Task: estimate the PBE result for Ti2Ru4IrAl3 in No. 99 (remark: doubtful: the k-mesh, or the interpolation on it, may be too coarse).
Answer: density of states within about 0.2 eV of the Fermi energy 0.476 states/eV per atom

Q: What does PBE+U give for Na2LiFeF6 in No. 164?
A: The lowest zone-center optical phonon frequency (negative if imaginary) is -141.3 cm⁻¹.

Q: What does PBE give for InAlPAs in Pmm2?
A: The theoretical band gap Eg is 0.91 eV.

Experiment gives NaAgO (I-4m2) a volume of 17.37 Å³/atom (diffraction).
Q: What does PBEsol give for NaAgO in No. 216?
A: The V/N is 14.7 A^3/atom.

Q: What does GW (G0W0@PBE) give for Ca3P2 in P-3m1 (-2% uniaxial strain along [11-20])?
A: The theoretical band gap Eg is 2.14 eV.

Task: estimate the SevenNet-l3i5 (machine-learned potential) result for Ta2MoN3 in No. 187.
Answer: polycrystalline shear modulus in the Voigt-Reuss-Hill approximation 126.2 GPa, Young's modulus (Voigt–Reuss–Hill average) 336.0 GPa, stiffness matrix element C11 522.7 GPa, stiffness matrix element C12 297.4 GPa, stiffness matrix element C13 148.2 GPa and stiffness matrix element C33 763.7 GPa

In experiments on Ni (Fm-3m), the C12 is 153 GPa (fcc, 300 K), the C44 is 123.5 GPa (single crystal, 298 K), the ordered moment is 0.6 μB (fcc, for Ni, 0 K, neutron diffraction), the Poisson's ratio is 0.31 (293 K), the longitudinal speed of sound is 5.63 km/s (293 K, isotropic solid) and the transverse speed of sound is 3000 m/s, or 3 km/s (298 K).
Task: estimate the PBE result for Ni.
Answer: stiffness matrix element C12 156.2 GPa, stiffness matrix element C44 127.4 GPa, highest spin magnetic moment among all atomic sites 0.650 μB, Poisson's ratio (Voigt–Reuss–Hill average) 0.294, longitudinal wave velocity of the polycrystalline aggregate 5.975 km/s and aggregate shear-wave velocity VS 3.227 km/s

Q: What does PBEsol give for one-dimensional long-period superstructure PdCu3 in No. 123 (at 1.5 gigapascals)?
A: The change in cell volume is -0.822 %.

Task: estimate the PBEsol result for ErAl2Ge2 in P-3m1.
Answer: magnetic moment per atom 0.48 μ_B/atom

Task: estimate the PW91 result for FeNiB2 in No. 38.
Answer: density of states within about 0.2 eV of the Fermi energy 0.431 states/eV per atom, Fermi velocity averaged over the Fermi surface 3.177 10⁵ m/s, spin polarization near the Fermi level 8.38 % and highest spin magnetic moment among all atomic sites 1.002 μB

Task: estimate the PBEsol result for B1 CsF.
Answer: electron band mass 0.40 m₀

Task: estimate the PET-MAD-S 1.6 (machine-learned potential) result for In6GaSb2As5 in No. 160.
Answer: stiffness matrix element C44 21.77 GPa, Poisson's ratio (Voigt–Reuss–Hill average) 0.298, Vickers hardness HV from an empirical formula 3.638 GPa, longitudinal wave velocity of the polycrystalline aggregate 3.881 km/s, aggregate shear-wave velocity VS 2.083 km/s and ΘD (elastic) 224.3 K

Q: What does PBE give for CoCu3 in No. 47 (+1% equibiaxial strain in (001))?
A: The density of states within about 0.2 eV of the Fermi energy is 0.886 states/eV per atom, the Fermi velocity averaged over the Fermi surface is 2.952 10⁵ m/s, the spin polarization near the Fermi level is -65.72 %, the highest spin magnetic moment among all atomic sites is 1.599 μB, the E_strained − E_unstrained is 2.282 meV/atom and the average in-plane stress (σxx + σyy)/2 (tensile > 0) is 2.793 GPa.

As measured, unstrained ZnTe (zinc blende, F-43m) has a band gap of 2.25 eV.
Q: What does GLLB-SC give for ZnTe (+0.75% equibiaxial strain in (001))?
A: The theoretical band gap Eg is 1.66 eV.

Q: What does LDA give for alpha-LiFeO2-type LiInO2 (+3.6% equibiaxial strain in (001), other strain components zero)?
A: The E_strained − E_unstrained is 26.56 meV/atom and the average in-plane stress (σxx + σyy)/2 (tensile > 0) is 9.964 GPa.

Task: estimate the r2SCAN result for Sc5InN6 in No. 12 (+0.5% equibiaxial strain in (100)).
Answer: theoretical band gap Eg 0.88 eV

Task: estimate the PBEsol result for Re3Mn3In2C2 in No. 99 (remark: not the ground state).
Answer: magnetic moment per atom 0.65 μ_B/atom

Q: What does PBEsol give for a nanosheet of NiPtO4 (in-plane strain: +1%, biaxial)?
A: The CBM depth below vacuum is 6.69 eV.

Task: estimate the TPSS result for marcasite-type RuP2 in Pnnm (+3% uniaxial strain along [100], other dimensions held).
Answer: electron band mass 0.64 m₀

Q: What does HSE06 give for a nanosheet of In2SeS (remark: doubtful)?
A: The CBM depth below vacuum is 4.09 eV.

Experiment gives GeO2 (P42/mnm) at ambient pressure a volume of 9.22 Å³/atom (diffraction).
Q: What does r2SCAN give for argutite (GeO2) (at 5 gigapascals)?
A: The V/N is 9.1 A^3/atom.

When InP (P63mc) is measured, the hole mass is 0.25 m_e (nanostructure, in the basal plane, magneto-photoluminescence up to 29 T).
Q: What does LDA give for wurtzite InP in P63mc?
A: The hole conductivity effective mass (directional harmonic mean) is 0.145 m₀.

Q: What does revPBE give for a sheet of GeBiSbTe4?
A: The hole conductivity effective mass (directional harmonic mean) is 0.347 m₀.

Q: What does HSE06 give for Ge2SbInTe5 in No. 156 (20% unlike-species pairs, P3m1 ordering)?
A: The theoretical band gap Eg is 0.43 eV.